Calculated properties

Q: What does r2SCAN give for Sn2SiGe3 in P3m1, no. 156?
A: The volume is 26.2 Å³/atom.

Task: estimate the TPSS result for white tin (elemental tin) (under biaxial strain of +1.5% in the (001) plane).
Answer: volume 28.1 Å³/atom
Experimentally, unstrained Sn (I41/amd) has a volume of 27.06 Å³/atom (298 K, diffraction).

Task: estimate the PBE result for Ta2NbMoC4 in Cm, no. 8.
Answer: volume 11.0 Å³/atom

Q: What does PET-OMat-S (machine-learned potential) give for MnCoC2O6 in R-3 (-2.25% biaxial strain in the (0001) plane)?
A: The volume is 10.0 Å³/atom.

Q: What does LDA give for L12 MnZn3 in Pm-3m, no. 221 (remark: not the ground state; doubtful)?
A: The volume is 12.0 Å³/atom.
When it is measured, the volume is 14.38 Å³/atom (diffraction).

Q: What does PET-OMat-S (machine-learned potential) give for 27R-carborundum (under biaxial strain of +1% in the (0001) plane)?
A: The volume is 10.7 Å³/atom.
Measurements on unstrained SiC (27-layer polytype, R3m) find a volume of 10.34 Å³/atom (diffraction).

Task: estimate the PBE result for HfNb3Si3Ge in Pm.
Answer: volume 16.2 Å³/atom

Q: What does PBE give for ordered Ga0.4Al0.6P0.6As0.4 in R3m, no. 160 (under biaxial strain of +1.5% in the (0001) plane)?
A: The volume is 22.4 Å³/atom.

Task: estimate the MACE-MPA-0+D3(BJ) (machine-learned potential) result for MoSSe in P63mc (+0.8% biaxial strain in the (0001) plane).
Answer: volume 19.0 Å³/atom

Q: What does PBE+D3(BJ) give for Cd2SbBr in P3m1, no. 156?
A: The volume is 30.2 Å³/atom.

Task: estimate the MACE-MPA-0+D3(BJ) (machine-learned potential) result for ordered W0.5Mo0.5Se3 in Pmma, no. 51 (2 GPa).
Answer: volume 30.6 Å³/atom

Q: What does PBE give for Hf3N2O3 in Cmcm, no. 63 (6 GPa)?
A: The volume is 13.8 Å³/atom.

Task: estimate the PBEsol result for Ni in Fm-3m.
Answer: volume 10.4 Å³/atom
In experiments on it, the volume is 10.94 Å³/atom (293 K, diffraction).

Task: estimate the PBEsol result for Mn3InC in Pm-3m, no. 221.
Answer: volume 11.5 Å³/atom

Q: What does GFN1-xTB (tight binding) give for NbMo3S4Se4 in P3m1, no. 156?
A: The volume is 18.2 Å³/atom.

Task: estimate the PET-OMAD-S (machine-learned potential) result for Ag2NiSn in P4/nmm, no. 129 (under biaxial strain of -1.5% in the (001) plane).
Answer: volume 16.1 Å³/atom